Simulation summary

compound; symmetry; method; remark; result; measured
BeGe5Ni14; P4/nmm; r2SCAN meta-GGA; -; net magnetic moment μ 0.00 μB/atom; -
lutetia; Amm2; PBE0; without LO-TO splitting; top zone-centre optical mode 608 1/cm; Lu2O3 (Ia-3): highest zone-centre phonon 612 cm⁻¹ (Raman)